crystal, space group, system, functional, remark, result, lab value
Ni3ZnO4, Pm-3n, -, SevenNet-0 (machine-learned potential), -, atomic volume 10 A^3/atom, -
ScCuSTe, Pmm2, -3% uniaxial strain along [001], PET-OMat-S (machine-learned potential), -, lowest zone-centre optic mode frequency (negative when imaginary) 80.81 1/cm, -
ε-FeSi, -, -, SCAN, -, computed Eg 0.4 eV, "band gap 0.06 eV (cubic, approximate, below 100 K; gap closes at higher temperature)"
Sr2HfTaO6, C2/m, -, DFT-PBEsol, -, atomic volume 13 A^3/atom, -
cubic BaZrO3, Pm-3m, -, GW (G₀W₀@PBEsol), -, computed minimum direct band gap 4.977 eV, "smallest direct gap 5.3 eV (cubic perovskite, Gamma-Gamma)"
Mg3ZnO4, Imm2, +1% uniaxial strain along [100], DFT-PBE, -, static εr 10, -
YBaCuFeO5, P4mm, "+3% [001] uniaxial strain, lateral dimensions fixed", MACE-MPA-0 (machine-learned potential), doubtful: it relaxed to a cell whose proportions differ from the given one's by over 8%, energy relative to the unstrained structure 3.879 meV per atom; σ_uniaxial (tensile > 0) 2.959 GPa, -
PbGe, P63mc, -, DFT-r2SCAN, -, "near-Fermi-level density of states (DOS, window half-width ≈ 0.2 eV) 0.098 states/eV per atom; ΔE (vs. I-4m2 phase) -85.45 meV per atom", -
C11b WSi2, -, -2.4% (001) biaxial strain, WC, "doubtful: differences from other cells or methods may come from unequal k-meshes, smearings or other settings", lowest zone-centre optic mode frequency (negative when imaginary) 288.4 1/cm, -
HfCo6Ge6, P6/mmm, +1% uniaxial strain along [11-20], DFT-PBE, -, computed Eg 0.0 eV, -
CuIn5Se8, F-43m, -, DFT-r2SCAN, -, formation enthalpy -0.6 eV atom⁻¹, -
zinc-blende AlP, F-43m, -, DFT-r2SCAN, -, GH 52.12 GPa; Young's modulus (Voigt–Reuss–Hill average) 131.3 GPa; elastic stiffness constant C11 138.1 GPa; elastic stiffness constant C12 67.36 GPa; elastic stiffness constant C44 67.59 GPa, -
Ga2AlAs3, Cm, "Cm chemical order, 44% hetero-pairs", HSE06@PBE, -, computed Eg 1.2 eV, -
CdMg5Te6, C2, "+2% [010] uniaxial strain, lateral dimensions fixed", DFT (LDA), -, harmonic mean of the directional hole effective masses 0.571 m_0; energy relative to the unstrained structure 2.489 meV per atom; σ_uniaxial (tensile > 0) 1.515 GPa, -
Ge5Si7, Cm, "(001)-plane biaxial strain: +1%, cell clamped out of plane", MACE-MPA-0 (machine-learned potential), -, energy relative to the unstrained structure 2.397 meV per atom; mean in-plane stress σ∥ (positive = tensile) 1.737 GPa, -
1T-TaSe2, P-3m1, "-4.5% biaxial strain in the (0001) plane, other dimensions held", PBE+D3(BJ), -, lowest zone-centre optic mode frequency (negative when imaginary) 161.2 1/cm, -
HfTaC2, C2/m, "chemically ordered, P4/mmm", rSCAN, -, "near-Fermi-level density of states (DOS, window half-width ≈ 0.4 eV) 0.252 states/eV per atom", -
beta-Sn3N4, -, "-4.5% [0001] uniaxial strain, lateral dimensions fixed", DFT-PBEsol, -, σ_uniaxial (tensile > 0) -13.00 GPa, -
Bi4Te3SSe2, Pm, -, HSE06@PBE, -, computed minimum direct band gap 1.023 eV, -
L10 PtV, -, constrained to the PtMn lattice, WC, -, "near-Fermi-level density of states (DOS, window half-width ≈ 0.4 eV) 0.967 states/eV per atom", -
galena (PbS), Fm-3m, -, DFT-PBE, without LO-TO splitting, highest phonon wavenumber at q = 0 (without LO–TO splitting) 44 1/cm, "highest zone-centre phonon 65.04 cm⁻¹ (300 K, zone-centre TO phonon)"
AgAl3, Pm-3m, -, MACE-MPA-0 (machine-learned potential), -, ΔE (vs. P-1 phase) 40.81 meV per atom, -
Ba2ZrTiO6, P4/mmm, -4.5% (001) biaxial strain, PET-OMat-S (machine-learned potential), -, atomic volume 13 A^3/atom, -
CoNi3Si4, Pm, +2% uniaxial strain along [010], DFT-PBE, -, a-axis lattice constant 5.145 Å; b 3.320 Å; cell parameter along the c axis 5.676 Å; ρ_calc 5.950 g/cc; average nearest-neighbor distance ⟨dNN⟩ 2.278 Å; d_min(Co–first shell) 2.263 Å, -